| Formula | Space group | Case | Theory | Theoretical smallest direct gap [eV] | experiment |
|---|---|---|---|---|---|
| stishovite (silica) | - | [001]–[100] shear strain: +1.2% | GW (G0W0@PBE) | 7.546 | unstrained SiO2 (P42/mnm): optical gap 8.75 eV (single crystal, 290 K, optical absorption threshold) |
| ordered In$_{0.25}$Al$_{0.75}$N | P3m1 | in the unit cell of GaAl$_3$N$_4$ | GW (G0W0@PBEsol) | 2.889 | - |
| N$_3$Sc$_2$Y | P$\bar{3}$m1 | - | r²SCAN | 1.157 | - |
| copper(II) fluoride | Pbca | - | LDA+U | 2.707 | - |
| strontium oxide | P4/nmm | - | r²SCAN+D3(BJ) | 4.243 | SrO (NaCl type, Fm-3m): smallest direct gap 5.79 eV (single crystal, 2 K, direct gap at X point) |
| InN$_4$Sc$_2$Y | I4/mmm | [110]–[001] shear strain: +4.5% | GGA-PBEsol | 0.507 | - |
| Pb2Sn8Se5Te5 | Cm | - | HSE | 0.346 | - |
| W2MoS3Se3 | - | sheet, +3.6% uniaxial strain in its plane, at right angles to a shortest lattice vector | HSE06@PBE | 1.958 | - |
| ordered Si$_{0.5}$Ge$_{0.5}$ | Pmm2 | - | rSCAN | 0.820 | - |
| GeHf$_2$O$_8$Ti | P$\bar{4}$2m | in the unit cell of Hf$_2$ZrTiO$_8$ | r²SCAN+rVV10 | 2.740 | - |
| scandium niobate | P$\bar{4}$m2 | - | GLLB-SC | 4.186 | ScNbO4 (P2/c): optical gap 4.8 eV (from a fit with excitons, not a Tauc plot, at room temperature, by diffuse reflectance, on a powder) |
| AlBiO$_3$ | R$\bar{3}$c | - | HSE06@PBE | 3.676 | - |
| SrZrO3 | Pm-3m | on the lattice of SrTiO3 | r²SCAN0 | 6.464 | - |
| ordered W$_{0.5}$Mo$_{0.5}$SeTe | P$\bar{6}$m2 | biaxial ε$_∥$ = +0.75%, (0001) plane | PBE+D3(BJ) | 0.458 | - |
| GeSe2 | I-42d | +1.5% uniaxial strain along [001] | HSE | 2.576 | unstrained GeSe2 (P21/c): band gap 2.5 eV (crystalline) |
| wurtzite indium phosphide | P6$_3$mc | - | PBE0@PBE | 2.018 | InP (P63mc): band gap 1.42 eV (nanostructure, 300 K, photoluminescence) |
| beta-Ge3N4 | P63/m | +0.5% biaxial strain in the (0001) plane | PBE0@PBE | 4.058 | - |
| Hf3GeO8 | P-43m | +2% biaxial strain in the (111) plane | HSE06@PBE | 6.136 | - |
| ordered TiS$_{1.5}$Se$_{0.5}$ | - | 2D sheet, uniaxial strain of +1% parallel to the shortest primitive vector | r²SCAN | 0.816 | - |
| ordered Mo$_{0.25}$W$_{0.75}$Se$_2$ | - | 2D sheet, under an in-plane biaxial strain of +3% | HSE06@PBE | 1.614 | - |
| 4H-SiC | P63mc | +1.2% biaxial strain in the (0001) plane | GW (G0W0@PBE) | 4.324 | unstrained SiC (3C, F-43m): smallest direct gap 6.0 eV (298 K) |
| ordered SrHf$_{0.5}$Zr$_{0.5}$O$_3$ | Amm2 | - | GGA-PBEsol | 3.860 | - |
| tungsten disulfide | - | 2D sheet, under an in-plane biaxial strain of +3% | HSE | 2.018 | - |
| ordered Cd$_{0.8}$Hg$_{0.2}$Te | Imm2 | - | optB88-vdW | 0.285 | Cd0.8Hg0.2Te (alloy, F-43m): band gap 1.05 eV (300 K, optical transmission) |
| Al$_3$Ru | P4$_2$/mnm | in the unit cell of RuIn$_3$ | HSE06@PBE | 1.174 | - |
| h-boron nitride | - | - | LDA | 3.442 | BN (hexagonal (layered), P63/mmc): smallest direct gap 6.42 eV (film, 300 K, photocurrent excitation spectroscopy) |
| stannite-type Cu$_2$GeHgS$_4$ | - | biaxial ε$_∥$ = +1.5%, (001) plane | r²SCAN | 0.176 | unstrained Cu2GeHgS4 (high-temperature orthorhombic, Pmn21): band gap 1.6 eV |
| ordered Mg$_{0.5}$Zn$_{0.5}$O | P4/mmm | biaxial ε$_∥$ = +1.5%, (001) plane | GW (G0W0@PBE) | 4.271 | Mg0.5Zn0.5O (alloy, P63mc): band gap 4.5 eV (film) |
| Sc4InAlN6 | C2/m | +2% uniaxial strain along [001], other dimensions held | GGA-PBE | 1.125 | - |
| cristobalite-type BAsO4 | I-4 | - | WC | 4.886 | - |
| ordered Sn$_{0.25}$Si$_{0.75}$C | P3m1 | biaxial ε$_∥$ = -1.5%, (0001) plane | PBE0 | 4.200 | - |
| Mg3P2 | Pn-3m | - | GW (G0W0@PBE) | 1.834 | Mg3P2 (Ia-3): band gap 1.6 eV (approximate value) |